{"formula": "Ta3In", "sg": "P4/mmm", "xc": "HSE12s", "mean atomic volume [Å3/atom]": 18.7}
{"formula": "CsCl-type RhIn", "sg": "Pm-3m", "case": "-1% biaxial strain in the (001) plane", "expt.": "unstrained RhIn (Pm-3m): volume 16.32 Å³/atom (diffraction)", "xc": "r2SCAN+rVV10", "mean atomic volume [Å3/atom]": 16.4}
{"formula": "HfNi2Si2", "sg": "I4/mmm", "xc": "vdW-DF2", "mean atomic volume [Å3/atom]": 14.4}
{"formula": "Li2ZnGeSe4", "sg": "No. 121", "expt.": "Li2ZnGeSe4 (Pc): volume 23.15 Å³/atom (296 K, diffraction)", "xc": "PET-MAD-S 1.6 (machine-learned potential)", "mean atomic volume [Å3/atom]": 23.1}